Calculated properties

tetragonal Ir₂USi₂ (space group #139) / GGA-PBEsol / density of states N(E) averaged over approximately EF ± 0.4 eV: 1.367 states/eV per atom / largest atomic spin magnetic moment: 1.615 Bohr magnetons; vs experiment: Ir2USi2 (P4/nmm): ordered moment = 0.1 μB (for U, neutron diffraction)